Simulation summary

## palmierite-type Ba3Nb2O8 (space group R-3m), compare: mixture
LDA results
LDA equilibrium volume: 16.36 Å³ per atom
E_f (LDA): -3.189 eV/atom
measured: volume 17.29 Å³/atom (diffraction)

## PtSbS (space group P2_13), compare: mixture
LDA results
LDA equilibrium volume: 19.26 Å³ per atom
E_f (LDA): -0.474 eV/atom

## Ca3YZn4 intermetallic (space group P4/mmm), compare: mixture
LDA results
LDA equilibrium volume: 21.92 Å³ per atom
E_f (LDA): -0.275 eV/atom